Within r2SCAN meta-GGA, Nb5Pd4Au (P4/mmm) is found to have a formation energy per atom of -0.27 eV/atom.
Within r2SCAN meta-GGA, Zn substituting for Li in LiCl (F-43m) (1 in 27) is found to have a substitution energy E_sub of 4.02 eV.
Within r2SCAN meta-GGA, NbV3Mo2Si2 (Pmm2) is found to have a formation energy per atom of -0.46 eV/atom.
Within r²SCAN+SOC, In3NAsSb (Imm2) is found to have a density of states within about 0.4 eV of the Fermi energy of 0.165 states/eV per atom.
Within PET-OMat-S (machine-learned potential), MgAg8Sn2 (C2/m) is found to have a volume per atom of 19.2 Å³/atom.
Experiment gives undoped LiNb3O8 (P21/c) a band gap of 3.89 eV (powder, optical absorption edge). Na incorporated on the Li sublattice (Na(Li)) in lithium triniobate (LiNb3O8) (Cm) (1 out of 4) was studied in DD-RSH-CAM, where its calculated widest band gap in the vicinity of the Fermi level equals 5.023 eV and its calculated HOMO-LUMO gap equals 5.023 eV.
VMoP2 (P-3m1) was studied in LDA (VWN), where its density of states within about 0.2 eV of the Fermi energy equals 0.469 states/eV per atom and its mean Fermi speed equals 3.730 10⁵ m/s.
Si2SO3 (C2) was studied in MACE-MPA-0 (machine-learned potential), where its compression modulus equals 35 GPa.